Calculated properties

When L12 LuPt₃ (space group Pm3̄m) is calculated with PET-OMAD-S (machine-learned potential), the volume per atom is 16 Å³/atom. When it is measured, the volume is 16.33 Å³/atom (diffraction).
We ran PBE on 3R-copper indium oxide (at 3 GPa) and found that its volume per atom is 14 Å³/atom. When CuInO2 (R-3m) at ambient pressure is measured, the volume is 13.60 Å³/atom (diffraction).
We ran GFN1-xTB (tight binding) on zinc-blende silver(I) iodide and found that its volume per atom is 36 Å³/atom. In the lab, AgI (F-43m) shows a volume of 34.31 Å³/atom (diffraction).
When ordered In₀.₅Al₀.₅P (space group P4̄m2) is calculated with GFN1-xTB (tight binding), the volume per atom is 24 Å³/atom.
We ran PBE on hexagonal close-packed yttrium (at 2 GPa) and found that its volume per atom is 31 Å³/atom. As measured, Y (P63/mmc) at ambient pressure has a volume of 33.01 Å³/atom (diffraction).
We ran Stillinger-Weber (force field) on sphalerite-type cadmium telluride and found that its volume per atom is 34 Å³/atom. Measurements on it find a volume of 34.01 Å³/atom (diffraction).
We ran PBEsol on ordered Ge₀.₂₅Si₀.₇₅ (space group P3m1) (under uniaxial strain of -1.5% in the [0001] direction) and found that its volume per atom is 20 Å³/atom.
When rock-salt CaS (space group Fm-3m) is calculated with r2SCAN, the volume per atom is 23 Å³/atom. Experiment gives CaS (Fm-3m) a volume of 23.03 Å³/atom (diffraction).
When W₂CSi (space group Pmm2) is calculated with LDA, the volume per atom is 13 Å³/atom.
When β-tin silicon (space group I4₁/amd) is calculated with PET-OMAD-S (machine-learned potential), the volume per atom is 15 Å³/atom. As measured, Si (Fd-3m) has a volume of 20.02 Å³/atom (300 K, diffraction).
When OsSe2 (space group Pa-3) is calculated with r2SCAN, the volume per atom is 18 Å³/atom. Experimentally, it has a volume of 17.52 Å³/atom (diffraction).
When TaTiCN (space group P3m1) is calculated with revPBE, the volume per atom is 11 Å³/atom.
When Zn₅La (space group P6/mmm) is calculated with PET-OMat-S (machine-learned potential), the volume per atom is 18 Å³/atom. When Zn5La (P6/mmm) is measured, the volume is 18.36 Å³/atom (296 K, diffraction).
When W2GeSi3 (space group P4mm) is calculated with r2SCAN, the volume per atom is 14 Å³/atom.
We ran vdW-DF2 on Ca₂NH (calcium nitride hydride) (space group R3̄m) and found that its volume per atom is 17 Å³/atom. Experimentally, Ca2NH (Fd-3m) has a volume of 16.28 Å³/atom (293 K, diffraction).
When zircon-type ScPO4 (space group I41/amd) is calculated with LDA, the volume per atom is 10 Å³/atom. As measured, ScPO4 (I41/amd) has a volume of 10.50 Å³/atom (diffraction).